{"formula": "KNaLiVS4", "sg": "I-4", "xc": "MVS", "hole mass (harmonic mean over directions) [m_e]": 1.267}
{"formula": "Li2TeIBr5", "sg": "Cm", "case": "[100] axis strained uniaxially by +2%", "xc": "DFT (LDA)", "theoretical smallest direct gap [eV]": 2.102}
{"formula": "RuPdSi2", "sg": "P4/mmm", "xc": "DFT (PBEsol)", "formation energy [eV per atom]": -0.5}
{"formula": "K2LiIrCl6", "sg": "I4/m", "case": "on the lattice of Rb2LiIrCl6", "xc": "HSE12s", "remark": "without LO-TO splitting", "highest zone-center phonon frequency [cm⁻¹]": 332}
{"formula": "B2 ruthenium aluminide", "case": "[111] axis strained uniaxially by -1.5%", "xc": "DFT (PBEsol)", "density of states within about 0.2 eV of the Fermi level [states/eV per atom]": 0.764, "mean Fermi velocity [10⁵ m/s]": 5.739, "Drude plasma energy (mean over directions) [eV]": 7.943, "Drude plasma energy (in the basal plane) [eV]": 7.915, "Drude plasma energy (along c) [eV]": 7.998, "resistivity times mean free path, ρλ (mean over directions) [10⁻¹⁶ Ω m²]": 5.497}
{"formula": "Sc2HfSe4", "sg": "Cmmm", "xc": "DFT (r2SCAN)", "density of states within about 0.2 eV of the Fermi level [states/eV per atom]": 0.480}
{"formula": "TiPt3In2", "sg": "P4/mmm", "case": "in the unit cell of TiRh3In2", "xc": "hybrid DFT (HSE06)", "density of states within about 0.2 eV of the Fermi level [states/eV per atom]": 0.343}
{"formula": "Zn2Hg2STe3", "sg": "R3m", "xc": "MACE-MPA-0 (machine-learned potential)", "remark": "without LO-TO splitting", "highest zone-center phonon frequency [cm⁻¹]": 253}
{"formula": "Sn3S3Se2Te", "sg": "R3", "xc": "r2SCAN+D3(BJ)", "lowest optical phonon at the zone centre (negative if imaginary) [cm⁻¹]": 65.38}
{"formula": "CaWO4", "sg": "I41/a", "xc": "DFT (r2SCAN)", "remark": "without LO-TO splitting", "highest zone-center phonon frequency [cm⁻¹]": 925, "measured": "highest zone-centre phonon = 911 cm⁻¹ (room-temperature Raman scattering)"}
{"formula": "2H-germanium", "case": "ε_biax = +1.2% in the (11-20) plane", "xc": "DFT (r2SCAN)", "lowest optical phonon at the zone centre (negative if imaginary) [cm⁻¹]": 60.02}
{"formula": "Sr2SSe", "sg": "P4/mmm", "case": "-2.25% biaxial strain in the (110) plane, other dimensions held", "xc": "optB86b-vdW", "theoretical smallest direct gap [eV]": 2.132}